Computed values

* orthorhombic V2O5 (Pmmn), temperature: 300: Boltzmann equation in PET-MAD, on a structure that the potential relaxed and DFT didn't isotropic average of the lattice thermal conductivity κl at room temperature from MLP-based BTE calculations 5.82 W/m·K, highest principal lattice thermal conductivity at room temperature from the Peierls–Boltzmann equation with a machine-learned force field 9.67 W/m·K, lattice thermal conductivity along the least conductive direction at room temperature (BTE, machine-learned potential) 2.19 W/m·K, κL,max/κL,min at room temperature (MLIP, BTE) 4.41, direction-averaged LTC in the isotopically pure limit at room temperature (MLP-based phonon BTE) 5.84 W/m·K, MLIP-predicted mean relative line width of the phonon modes at room temperature from the Peierls-Boltzmann equation 2.7 % [expt.: thermal conductivity 4.4 W/(m K) (298 K)]
* ordered Sr0.5Ca0.5O2 (P2/c): HSE06 calculated min. direct gap 5.24 eV, crystallographic density Dx 3.81 g/cm^3, E_compound − E_competing phases 20 meV per atom
* ThPbSe (P4/nmm): r2SCAN magnetic moment per atom 0.00 Bohr magnetons per atom
* HgLi2O2 (I4/mmm): r2SCAN clamped-ion dielectric permittivity ε(∞) 3.36, lowest optical phonon frequency at Γ 158 cm^-1, max. Gamma-point phonon frequency (incl. LO/TO splitting) 763 cm^-1
* PdLaSi3 (I4mm): r2SCAN rigidity modulus 58 GPa, elastic modulus 148 GPa
* defect chalcopyrite Al2CdTe4: HSE06 with spin-orbit coupling HSE06 direct–fundamental gap difference including SOC 0.00 eV, Eg(HSE06) − Eg(HSE06+SOC) 0.30 eV
* Sn4CaLi4Te7 (P3m1): r2SCAN+rVV10 with independent particles and HSE06's gap, where absorption reaches 1 per μm absorption onset (α = 1 μm⁻¹) 0.90 eV
* Lu3Zr2Bi3 (P63/mcm): PBE average volume per atom 25.8 Å³ per atom
* BiLiS2 (I4_1/amd): r2SCAN, of the electrons alone, at long wavelengths optical anisotropy Δn 1.406, RI 3.950
* K2O2 (Immm): r2SCAN+rVV10 magnetic moment per atom 0.00 Bohr magnetons per atom
* MoTe2 (C2/m): PBEsol average volume per atom 25.4 Å³ per atom [expt.: MoTe2 (P63/mmc): volume 24.96 Å³/atom (diffraction)]
* W2MnB2 (P4/mbm): r2SCAN, from the Fermi surface mean intraband plasma frequency 4.08 eV
* AlRbSe2 (C2/c), temperature: 300: Boltzmann equation in PET-MAD, on a structure that the potential relaxed and DFT didn't isotropic average of the lattice thermal conductivity κl at room temperature from MLP-based BTE calculations 1.02 W/m·K, highest principal lattice thermal conductivity at room temperature from the Peierls–Boltzmann equation with a machine-learned force field 2.22 W/m·K, lattice thermal conductivity along the least conductive direction at room temperature (BTE, machine-learned potential) 0.40 W/m·K, κL,max/κL,min at room temperature (MLIP, BTE) 5.55, direction-averaged LTC in the isotopically pure limit at room temperature (MLP-based phonon BTE) 1.03 W/m·K, MLIP-predicted mean relative line width of the phonon modes at room temperature from the Peierls-Boltzmann equation 4.8 %
* FeLu2N3 (Immm): r2SCAN formation energy per atom -1.40 eV atom⁻¹
* Rh2CdO4 (Fd-3m): G0W0@r2SCAN lowest direct QP gap from one-shot GW starting from r2SCAN 2.17 eV, difference between the direct and fundamental band gaps (G0W0 from r2SCAN) 0.00 eV
* Tl2Y2C (P-3m1), wavelength: 633, thickness: 10: r2SCAN+rVV10 minimum principal-axis plasma energy ħω_p,min 1.82 eV, spectral reflectance at 633 nm 47 %, −Re(ε)/Im(ε) at a wavelength of 633 nm 0.00, L* 74, redness (a*) 1, CIELAB b* -7
* Sn3Ir2CoZr3 (P-62m): r2SCAN calculated electronic band gap 0.00 eV
* SnZnPt (F-43m): r2SCAN solar absorptivity of a planar surface 23 %, −Re(ε)/Im(ε) at a wavelength of 633 nm 3.08, spectral reflectance at 633 nm 85 %, daylight transmittance at a film thickness of 10 nm 57 %
* ZnK2Te2 (Ibam): r2SCAN crystallographic density Dx 3.71 g/cm^3, E_compound − E_competing phases -51 meV per atom, crystal binding energy relative to isolated atoms 2.59 eV atom⁻¹
* Al3MgB2 (P3m1): r2SCAN formation energy per atom -0.04 eV atom⁻¹
* PaPtSn (F-43m): PBEsol calculated electronic band gap 0.00 eV
* RbGeCl2F (P2_1/m): r2SCAN+rVV10 magnetic moment per atom 0.00 Bohr magnetons per atom
* full-Heusler InFeCo2: PBEsol phonon contribution to the resistivity at room temperature along the best-conducting axis 5.53 μΩ·cm, average current spin polarisation with electron–phonon scattering alone 71 %, absolute value of the average spin polarisation of the phonon-limited current 71 %, maximum current spin polarization in any direction (electron–phonon scattering only) 71 %
* BI3 (P6_3/m): r2SCAN+rVV10 calculated electronic band gap 2.88 eV
* GaGe2Sb (R3m): r2SCAN magnetic moment per atom 0.00 Bohr magnetons per atom
* MgRhH3 (Pm-3m): PBEsol formation energy per atom -0.36 eV atom⁻¹
* Au5Sr (P6/mmm): r2SCAN crystallographic density Dx 13.92 g/cm^3, E_compound − E_competing phases -36 meV per atom, crystal binding energy relative to isolated atoms 3.64 eV atom⁻¹, DOS at EF 0.34 per eV per atom
* Be2CuIr (Fm-3m): PBEsol intrinsic resistivity at 300 K 5.9 μΩ·cm
* rock salt YSe: PBEsol clean-limit coherence length 171 nm, λ⟨ω²⟩ 133 meV², relative width of the superconducting gap distribution on the Fermi surface 69 %, λL (clean limit) 40 nm, ωln 11.2 meV
* Cr3BiSe6 (C2/m): r2SCAN+rVV10 calculated electronic band gap 0.41 eV
* Ge3Cl4F4 (C2): r2SCAN+rVV10 magnetic moment per atom 0.00 Bohr magnetons per atom
* K3Nb3O12B2 (P31m): r2SCAN+rVV10 crystallographic density Dx 3.85 g/cm^3, E_compound − E_competing phases 4 meV per atom, crystal binding energy relative to isolated atoms 6.28 eV atom⁻¹